First-principles data

Crystal	Symmetry	Case	Theory	Remark	Result	measured
InS	Pnnm	+0.5% uniaxial strain along [001]	GGA-PBEsol	doubtful: it relaxed to a cell whose proportions differ from the given one's by over 8%	calculated smallest direct gap 1.419 eV	unstrained InS (Pnnm): smallest direct gap 2.45 eV (single crystal, 290 K, electroreflectance)
HZn2PS5	P-1	-	HSE06@PBE	-	calculated smallest direct gap 3.375 eV	-
CsHBr2	I4/mcm	+2.25% shear strain between [110] and [001]	DD-r2SCANH	-	calculated smallest direct gap 7.340 eV	-
C6H3I3	P212121	at 3 GPa	DSH	-	calculated smallest direct gap 4.396 eV	-
C10H15N3O8	P1	-	HSE06+D3	-	calculated smallest direct gap 5.929 eV	-
SnGeO2	Pc	-	DD-RSH-CAM	-	calculated smallest direct gap 3.161 eV; median energy of the optical transitions 5.965 eV	-
Pt2SnS3Se3	P3m1	-	evGW0@r2SCAN	-	calculated smallest direct gap 1.719 eV	-
Al2AuCuSe4	I-4	at 2 GPa	evGW0@r2SCAN	-	calculated smallest direct gap 1.727 eV	-
AlGa3NP3	Pmm2	-	HSEsol	-	calculated smallest direct gap 1.352 eV	-
YNaO2	R-3m	-	HLE17	-	calculated smallest direct gap 5.681 eV	-
AlGa5Sb3As3	P3m1	-	N12-SX	-	calculated smallest direct gap 0.309 eV	-
Cd3MgS4	P-4m2	-	GGA-PBEsol	-	calculated smallest direct gap 1.443 eV	-